Within HSE06, orthorhombic ZnSnN2 [Pmc21] is found to have a cell volume per atom of 13.4 Å^3/atom. Ni2PdSb [I4/mmm] was studied in r2SCAN, where its cell volume per atom equals 13.9 Å^3/atom. Within r²SCAN+rVV10, triclinic Cs6Cd6Te11 [P1] is found to have a cell volume per atom of 40.4 Å^3/atom. Within r2SCAN, orthorhombic Y5Ge6 [Cmmm] is found to have a cell volume per atom of 22.3 Å^3/atom. triclinic Tl2ReTcS4 [P1] was studied in r²SCAN+rVV10, where its cell volume per atom equals 23.7 Å^3/atom. When KMgPH2O5 (Pmn21) is measured, the volume is 10.95 Å³/atom (224 K, diffraction). monoclinic KMgPO4·H2O [Pc] was studied in r2SCAN, where its cell volume per atom equals 10.9 Å^3/atom. Measurements on ZrV2 (Fd-3m) find a volume of 17.23 Å³/atom (diffraction). C15 ZrV2 [Fd-3m] was studied in r2SCAN, where its cell volume per atom equals 17.0 Å^3/atom. monoclinic Y2MgZrS6 [P21/c] was studied in r²SCAN+rVV10, where its cell volume per atom equals 21.0 Å^3/atom. Within HSE06, trigonal ordered HgTa0.5Nb0.5O3 [P3] is found to have a cell volume per atom of 18.3 Å^3/atom. Within HSE06+D3, monoclinic Ga8WO12Se2 [Pm] is found to have a cell volume per atom of 11.6 Å^3/atom. When Zn3As2 (Pn-3m) is measured, the volume is 19.61 Å³/atom (diffraction). Zn3As2 [I41/acd] was studied in r²SCAN+rVV10, where its cell volume per atom equals 19.9 Å^3/atom. Within r2SCAN, LaGe3Sb3Se9S3 [R3c] is found to have a cell volume per atom of 26.4 Å^3/atom. Within r2SCAN, Hf8Ti3Ta5Al12 [P6mm] is found to have a cell volume per atom of 17.6 Å^3/atom. Within r2SCAN, orthorhombic Ti2VC3 [Immm] is found to have a cell volume per atom of 9.7 Å^3/atom. hexagonal Pt2InAs [P-6m2] was studied in r²SCAN+rVV10, where its cell volume per atom equals 18.8 Å^3/atom. Measurements on Nb (Im-3m) find a volume of 17.98 Å³/atom (diffraction). Within r2SCAN, Nb is found to have a cell volume per atom of 18.0 Å^3/atom. monoclinic BiSbSe4 [C2/m] was studied in r²SCAN+rVV10, where its cell volume per atom equals 27.7 Å^3/atom. Experimentally, MgI2 (P-3m1) has a volume of 34.18 Å³/atom (150 K, diffraction). Within HSE06, tetragonal MgI2 [P42/mnm] is found to have a cell volume per atom of 35.3 Å^3/atom. orthorhombic MgBeS2 [Pca21] was studied in r2SCAN, where its cell volume per atom equals 18.2 Å^3/atom. orthorhombic Ba2PbTiO6 [Pmc21] was studied in r2SCAN, where its cell volume per atom equals 14.5 Å^3/atom. Co7Pt [P-6m2] was studied in r2SCAN, where its cell volume per atom equals 11.4 Å^3/atom. Within r2SCAN, trigonal LiCaCuSiS4 [P31] is found to have a cell volume per atom of 19.9 Å^3/atom. Within r²SCAN+U, rhombohedral ZnV2WO6 [R3] is found to have a cell volume per atom of 11.1 Å^3/atom. As measured, LiBeP (P4/nmm) has a volume of 13.15 Å³/atom (diffraction). Within r²SCAN+rVV10, LiBeP [P63mc] is found to have a cell volume per atom of 12.4 Å^3/atom.